With DFT-PBE, we obtain for Ag3Pt (space group Pm-3m, cubic) (+2.25% biaxial strain in the (001) plane, other dimensions held) a density of states within about 0.2 eV of the Fermi level of 0.283 states/eV per atom and a mean Fermi velocity of 8.545 10⁵ m/s. Calculations on Ti6V2C5 (space group R-3m) with DFT-PBE yield a formation energy of -0.66 eV per atom. Calculations on In3Te4 (space group Fd-3m) with MACE-MPA-0 (machine-learned potential) (remark: without LO-TO splitting) yield a highest zone-center phonon frequency of 141 cm⁻¹. With DFT-PBEsol, we obtain for rock-salt CV (space group Fm-3m, cubic) (at 5 GPa) a calculated band gap of 0.00 eV. Measurements on CV (NaCl type, Fm-3m) at ambient pressure find a band gap of 0 eV (a metal, no gap). Calculations on tetragonal HfO2 with CHGNet 0.3.0+D3(BJ) (machine-learned potential) (remark: without LO-TO splitting) yield a highest zone-center phonon frequency of 636 cm⁻¹. Measurements on HfO2 (P21/c) find a highest zone-centre phonon of 773 cm⁻¹ (Raman scattering). With DFT-PBE, we obtain for SiGe (space group Cm) a lattice constant a of 17.29 Å, a lattice constant b of 3.972 Å, a lattice constant c of 7.935 Å, a density of 3.784 g/cm³, a mean distance to the nearest neighbour of 2.409 Å and a β of the conventional cell of 103.3 °. With DFT-PBE, we obtain for NaLaHf2O6 (space group I-42m) (remark: doubtful: it includes the strain energy of another functional's geometry) a formation energy of -3.30 eV per atom. With DFT-PBE, we obtain for As3Ga4P (space group Pmm2, orthorhombic) (on the lattice of Al4PAs3) a mean distance to the nearest neighbour of 2.435 Å and a mean distance from the Ga site to its 4 nearest neighbours of 2.458 Å.